| Crystal | Symmetry | Case | Theory | Remark | ω_max(Γ) [cm^-1] | lab value |
|---|---|---|---|---|---|---|
| Ga3AlSb4 | Amm2 | +2.4% uniaxial strain along [001] | DFT (PBEsol) | without LO-TO splitting | 317 | - |
| AuYCa2O6 | No. 225 | - | DFT (PBEsol) | without LO-TO splitting | 817 | - |
| PbSnGe2Te6 | No. 149 | +1% equibiaxial strain in (0001) | r²SCAN+rVV10 | without LO-TO splitting | 272 | - |
| NiMoZrSi3 | No. 38 | - | r2SCAN meta-GGA | without LO-TO splitting | 389 | - |
| Cd5S4Se | No. 160 | 4 GPa | PET-OMat-S (machine-learned potential) | without LO-TO splitting | 307 | - |
| LaNiSb | P63/mmc | - | r2SCAN meta-GGA | without LO-TO splitting | 213 | - |
| AlLaF6 | No. 148 | - | DFT (PBEsol) | without LO-TO splitting | 617 | - |
| BeAg2SiTe4 | I-42m | - | r2SCAN meta-GGA | without LO-TO splitting | 448 | - |
| BiTe | Fm-3m | on the lattice of InTe | r2SCAN meta-GGA | without LO-TO splitting | 129 | BiTe (P-3m1): highest zone-centre phonon 128 cm⁻¹ (film, Raman at room temperature) |
| antiperovskite InSc3N | No. 221 | uniaxially strained by -2.4% along [110] | optB88-vdW | without LO-TO splitting | 496 | - |
| Zn3BeTe4 | No. 215 | +0.75% equibiaxial strain in (111) | PBEsol+D3(BJ) | without LO-TO splitting | 451 | - |
| Zn4MgSSe4 | No. 119 | uniaxially strained by +1% along [001] | SevenNet-l3i5 (machine-learned potential) | without LO-TO splitting | 318 | - |
| Cu3PS4 | P-43m | - | r2SCAN meta-GGA | without LO-TO splitting | 435 | Cu3PS4 (Pmn21): highest zone-centre phonon 539 cm⁻¹ (298 K, A' mode, IR and Raman) |
| TaGe | I41md | - | HISS | without LO-TO splitting | 268 | - |
| AgScSSe | No. 8 | - | DFT (PBEsol) | without LO-TO splitting | 300 | - |
| L10 FeNi | - | uniaxially strained by -3% along [100] | DFT (PBEsol) | without LO-TO splitting | 302 | - |
| TaV3N4 | Cmm2 | - | DFT (PBEsol) | without LO-TO splitting | 696 | - |
| CsZnTlF4 | I4mm | +2% uniaxial strain along [001] | r2SCAN meta-GGA | without LO-TO splitting | 393 | - |
| CsLiCdS2 | I-4m2 | - | DFT (PBEsol) | without LO-TO splitting | 330 | - |
| Sn5SSe3Te | No. 107 | - | PET-OMAD-S (machine-learned potential) | without LO-TO splitting | 184 | - |
| GaCl | No. 12 | - | HSE06+D3 | without LO-TO splitting | 321 | - |
| In4AlAsSb4 | R3m | - | DFT (PBEsol) | without LO-TO splitting | 307 | - |
| AuPS2 | No. 8 | uniaxially strained by +2.4% along [001], zero transverse strain | PET-OMAD-S+D3(BJ) (machine-learned potential) | without LO-TO splitting | 621 | - |
| Ta4Zr2C3 | P31m | - | SevenNet-l3i5 (machine-learned potential) | without LO-TO splitting | 632 | - |
| Mg3Y6Al2In | Immm | +4.5% shear strain between [010] and [001] | r2SCAN meta-GGA | without LO-TO splitting | 255 | - |
| TiMgLi2Se4 | No. 10 | - | PET-OMAD-S+D3(BJ) (machine-learned potential) | without LO-TO splitting | 341 | - |
| Al4PAs2Sb | No. 115 | - | DFT-LDA | without LO-TO splitting | 415 | - |
| Zn3Mg2SSe4 | No. 160 | -0.8% equibiaxial strain in (10-10) | HSE06 hybrid DFT | without LO-TO splitting | 341 | - |
| Al3Ga4NP6 | No. 160 | - | PET-MAD-S 1.6 (machine-learned potential) | without LO-TO splitting | 616 | - |
| AlInCu2S4 | No. 121 | lattice parameters set to Cu2GaAlS4 values | DFT (PBEsol) | without LO-TO splitting | 496 | - |
| AlIn2YN4 | No. 6 | - | DFT (PBEsol) | without LO-TO splitting | 681 | - |
| NbTiLa2Ge2 | No. 115 | -1% equibiaxial strain in (001) | r2SCAN meta-GGA | without LO-TO splitting | 274 | - |